Computed values

We ran DFT (PBE) on hexagonal magnesium sulphide in P6₃mc, #186 and found that its cell parameter a is 4.035 Å, its cell length c is 19.66 Å, its crystal density is 2.026 g cm⁻³, its average distance from each atom to its closest neighbor is 2.465 Å and its shortest nearest-neighbor distance is 2.463 Å. As measured, MgS (NaCl type, Fm-3m) has a density of 2.66 g/cm³.

When a (0 1 0)-oriented surface of orthorhombic Ca₃Au in Pnma, #62 (9.7 Å thick film) is calculated with LDA (VWN) (remark: doubtful: it includes the strain energy of another functional's geometry), the surface energy σ is 0.58 J m⁻².

We ran DFT-LDA on tetragonal Cs₂IBr in P4/mmm, #123 and found that its Debye temperature from elastic wave velocities is 109.3 K.

We ran r2SCAN meta-GGA on cubic Na₆O₂BrCl in Fm-3m, #225 and found that its conduction-band effective mass is 0.35 mₑ.

When CaMnSi in P4/nmm is calculated with DFT (PBEsol), the D(E) averaged from about 0.4 eV below to about 0.4 eV above EF is 0.710 states/eV per atom, the electron spin polarization in an energy window around EF is -19.54 % and the largest local magnetic moment (spin contribution) is 2.153 μB. Experiment gives it an ordered moment of 2.84 μB (powder, for Mn, neutron diffraction).

When a (0 0 1)-oriented surface of monoclinic SiGe in C2/c, #15 (H-capped slab of thickness 4.8 Å) is calculated with r2SCAN meta-GGA, the surface formation energy with respect to the bulk and H₂ molecules is 0.152 J m⁻².

We ran MACE-MPA-0 (machine-learned potential) on a neutral H interstitial in rhombohedral zinc silicon nitride in R3m, #160 (28-site supercell, all Δμ = 0 relative to the elemental phases) (remark: doubtful: it includes the strain energy of another functional's geometry) and found that its defect formation enthalpy ΔHf is 1.02 eV.

When the (110) surface of NbN in I41md (5.1 Å film) is calculated with DFT (PBE), the ionisation energy is 3.00 eV.

We ran r2SCAN meta-GGA on the (110) surface of YPtSb in F-43m (4.6 Å film) and found that its ionisation energy is 3.47 eV.

When a (11-20)-oriented surface of rhombohedral calcium cyanamide in R-3m, #166 (5.6 Å thick film) is calculated with PBE0@PBE, the CBM depth below vacuum is 1.03 eV.

When rhombohedral Hf₃TaC₂N₂ in R-3m, #166 is calculated with DFT (PBEsol), the D(E) averaged from about 0.4 eV below to about 0.4 eV above EF is 0.278 states/eV per atom.

When a (11-20)-oriented surface of trigonal In₂GaP₂Sb in P3m1, #156 (4.3 Å thick film) is calculated with HSE06 hybrid DFT, the ionisation energy is 5.66 eV.